When ordered ZnSe0.8S0.2 (I-4, tetragonal) is calculated with r2SCAN meta-GGA, the theoretical band gap is 2.00 eV. Measurements on ZnSe0.8S0.2 (P63mc) find a band gap of 2.84 eV (nanostructure, UV-vis absorption edge).
When Mn3Al2B2 (Cmmm, orthorhombic) is calculated with r2SCAN+DMFT at 600 K with a fixed double counting, paramagnetic, the paramagnet's gap by DMFT is 0.0 eV and the largest instantaneous local moment along one axis by DMFT is 2.40 μB.
When a Mg2Ni7(13-1) slab (C2/m, monoclinic) is calculated with r2SCAN meta-GGA, the work function is 4.23 eV.
We ran r2SCAN meta-GGA on Sr2MgTeO6 (C2/m, monoclinic) and found that its density is 5.65 g/cm³, its energy above competing phases is -64 meV/atom and its cohesive energy is 5.01 eV/atom.
We ran r2SCAN meta-GGA on LaAg2Al3 (P6/mmm) and found that its formation energy is -0.41 eV/atom.
We ran r2SCAN meta-GGA on TiNb12Al3 (Pmmm, orthorhombic) and found that its density is 7.36 g/cm³, its energy above competing phases is 15 meV/atom, its cohesive energy is 5.96 eV/atom and its states at Fermi level is 1.16 per eV per atom.
We ran r2SCAN meta-GGA on NbMnP (Pnma, orthorhombic) and found that its net magnetic moment is 0.00 μB/atom.
We ran r2SCAN meta-GGA on a Zr5Pt3(11-22) slab (P6_3/mcm, hexagonal) and found that its work function is 3.73 eV.